First-principles data

r2SCAN meta-GGA run on ZnCu2Au (space group I4/mmm) finished: lattice constant a = 3.785 Å, lattice constant c = 7.573 Å, density = 11.92 g/cm³, mean distance to the nearest neighbour = 2.676 Å
DFT (PBEsol) run on Hg4ZnS5 (space group I-4m2) finished: elastic constant C44 = 27.01 GPa, Poisson's ratio (Hill average) = 0.369, longitudinal speed of sound in a polycrystal = 3.512 km/s, transverse speed of sound in a polycrystal = 1.598 km/s, elastic Debye temperature = 185.9 K
DFT-LDA run on BiK3Se4 (space group Cmmm) (remark: doubtful) finished: density of states within about 0.2 eV of the Fermi level = 0.433 states/eV per atom
DFT (PBEsol) run on ScGaZnO4 (space group R3m), +1.5% biaxial strain in the (0001) plane finished: volume = 11.4 Å³ per atom
HSE06 hybrid DFT run on Bi2SrS6 (space group P-31m), uniaxial strain ε = +2% along [1-100] finished: volume = 28.1 Å³ per atom
HSE06 hybrid DFT run on Mn3Mg3Se4Te2 (space group P3m1), under biaxial strain of +1% in the (0001) plane (remark: not the ground state) finished: net magnetic moment = 1.25 μB per atom
DFT-LDA run on Pb3GeS4 (space group R-3m) finished: volume = 23.8 Å³ per atom
r2SCAN meta-GGA run on AgAuCaSr (space group Amm2) finished: density of states within about 0.2 eV of the Fermi level = 0.582 states/eV per atom, mean Fermi velocity = 4.972 10⁵ m/s, Drude plasma energy (mean over directions) = 4.347 eV, resistivity times mean free path, ρλ (mean over directions) = 16.05 10⁻¹⁶ Ω m²
DFT (PBEsol) run on ZnAgCu (space group I4mm) finished: bulk modulus = 130 GPa
r2SCAN meta-GGA run on Be2Hg2CdO5 (space group R3m) finished: formation energy = -1.22 eV per atom
r2SCAN meta-GGA run on AlWO4 (space group Cmmm) finished: volume = 9.9 Å³ per atom [experimental value: AlWO4 (C2/m): volume 9.78 Å³/atom (diffraction)]
r2SCAN meta-GGA run on ZrHfCN (space group I4_1md) finished: volume = 12.3 Å³ per atom